First-principles data

Compound	Symmetry	System	measured	Functional	Remark	Result
HfZrSiN₃	I4mm, tetragonal	-	-	PBEsol	-	formation energy from the elements -1.20 eV per atom
L12 Pt3Sn	Pm-3m	at 3 GPa	Pt3Sn (Pm-3m) at ambient pressure: volume 16.00 Å³/atom (diffraction)	SCAN	-	average volume per atom 15.6 Å^3/atom
α-zirconium	-	-	volume 23.28 Å³/atom (diffraction)	EAM (force field)	-	average volume per atom 23.2 Å^3/atom
cubic indium monoarsenide	F4̄3m, cubic	-	longitudinal speed of sound 4.28 km/s, transverse speed of sound 2.35 km/s, Debye temperature 251 K (zincblende, calorimetric, low-temperature limit)	PBEsol	-	longitudinal wave speed cL in a polycrystal 4.037 km s⁻¹; polycrystalline transverse sound velocity 2.173 km s⁻¹; ΘD (elastic) 237.2 K
chalcopyrite Al₀.₅Ga₀.₅N	-	-	-	PET-OMAD-S (machine-learned potential)	without LO-TO splitting	ω_max(Γ) 704 cm^-1
potassium lanthanum sulfide (KLaS₂)	R3̄m, rhombohedral	(0001) biaxial strain, ε∥ = +4.5%, ε⊥ = 0	KLaS2 (R-3m): optical gap 3.82 eV (at room temperature, from the photoluminescence excitation spectrum, on a lightly Eu-doped single crystal)	HSE06@PBE	-	calculated VBM–CBM gap 3.75 eV
zinc-blende GaP	F-43m	-1% biaxial strain in the (001) plane	unstrained GaP (F-43m): volume 20.24 Å³/atom (diffraction)	PBEsol	-	average volume per atom 19.9 Å^3/atom
CuAg3I4	P-43m	-	-	PET-OMAD-S (machine-learned potential)	-	bulk modulus 36 GPa
HfSiC₂	R3m, rhombohedral	-	-	r2SCANh	-	calculated min. direct gap 2.110 eV
beta-trilithium antimonide	-	(001) biaxial strain, ε∥ = +1.6%, ε⊥ = 0	unstrained Li3Sb (β, Fm-3m): band gap 1.25 eV	HSE06@PBE	-	calculated VBM–CBM gap 1.13 eV
YAuGa	P6₃/mmc, hexagonal	-	-	PBEsol	-	density 9.761 g/cc; mean nearest-neighbor separation 2.760 Å; length of lattice vector a 4.472 Å; c-axis length 6.984 Å; mean distance between the gallium site and the 3 closest atoms 2.582 Å
Pb3Se2Te	P-3m1	-	-	PET-OMAD-S (machine-learned potential)	without LO-TO splitting	ω_max(Γ) 127 cm^-1
delafossite copper(I) gallium oxide	-	(0001) in-plane biaxial strain of -1%	unstrained CuGaO2 (R-3m): volume 11.32 Å³/atom (diffraction)	LDA	-	average volume per atom 10.4 Å^3/atom
TiRuGe	P4/nmm, tetragonal	-	-	r²SCAN	-	lowest q = 0 optical phonon frequency ν_opt (minus sign if imaginary) 141.2 cm^-1
sphalerite (zinc monosulfide)	-	-	band gap 3.8 eV (zincblende, direct)	PBE0	-	calculated VBM–CBM gap 4.22 eV
half-Heusler ZrRuSb	-	-	-	TPSS	-	average volume per atom 20.9 Å^3/atom
OsSe2	Pa-3	-	-	PBE	doubtful	density of states N(E) averaged over approximately EF ± 0.4 eV 0.086 states/eV per atom
ScCuSn	F4̄3m, cubic	-	-	PBEsol	-	elastic modulus C44 59.49 GPa; Poisson's ratio (Hill) 0.246; longitudinal wave speed cL in a polycrystal 5.156 km s⁻¹; polycrystalline transverse sound velocity 2.994 km s⁻¹; ΘD (elastic) 368.1 K
TiZr2N3	P-3m1	-	-	LDA+SOC	-	density of states N(E) averaged over approximately EF ± 0.2 eV 0.342 states/eV per atom
LuNi2Si2	I4/mmm	-	-	r²SCAN	-	average volume per atom 14.3 Å^3/atom
TaWRuC	P6̄m2, hexagonal	-	-	PET-MAD-S 1.6 (machine-learned potential)	-	average volume per atom 13.2 Å^3/atom
fluorite-type PtGa₂	Fm3̄m, cubic	(110) in-plane biaxial strain of -1%	-	PBE	-	density of states N(E) averaged over approximately EF ± 0.2 eV 0.372 states/eV per atom; ⟨vF⟩ 10.65 10⁵ m/s; mean biaxial stress (tension positive) -1.206 GPa
zinc-blende CdTe	F-43m	+1.5% uniaxial strain along [001]	unstrained CdTe (F-43m): volume 34.01 Å³/atom (diffraction)	PBE	-	average volume per atom 36.4 Å^3/atom
Hf₂NbCN₂	P3m1, trigonal	-	-	LDA	doubtful: it includes the strain energy of another functional's geometry	formation energy from the elements -1.62 eV per atom
CsRb3H4	Pm-3m	-	-	r²SCAN	-	average volume per atom 28.3 Å^3/atom
sphalerite zinc monoselenide	-	(001) in-plane biaxial strain of -1%	unstrained ZnSe (F-43m): volume 22.55 Å³/atom (diffraction)	PET-OMat-S+D3(BJ) (machine-learned potential)	-	average volume per atom 22.5 Å^3/atom
A15 Mo₃Ga	-	-	-	PET-OMAD-S (machine-learned potential)	-	bulk modulus 231 GPa
BaAl₄	Fmmm, orthorhombic	-	-	PBEsol	-	average volume per atom 22.9 Å^3/atom
AuAg₂Cd	P3̄m1, trigonal	-	-	PET-MAD-S 1.6 (machine-learned potential)	-	elastic modulus C44 22.78 GPa; Poisson's ratio (Hill) 0.382; longitudinal wave speed cL in a polycrystal 3.177 km s⁻¹; polycrystalline transverse sound velocity 1.389 km s⁻¹; ΘD (elastic) 177.7 K
CuAu-ordered Ga₀.₅Al₀.₅As	P4̄m2, tetragonal	(110) in-plane biaxial strain of -1.2%	-	rev-vdW-DF2	-	average volume per atom 23.0 Å^3/atom
Mg₃InC	Pm3̄m, cubic	-	-	PET-OMat-S (machine-learned potential)	without LO-TO splitting	ω_max(Γ) 486 cm^-1
ordered Cd₀.₅Zn₀.₅S	P3m1, trigonal	-	-	PET-OMAD-S (machine-learned potential)	without LO-TO splitting	ω_max(Γ) 322 cm^-1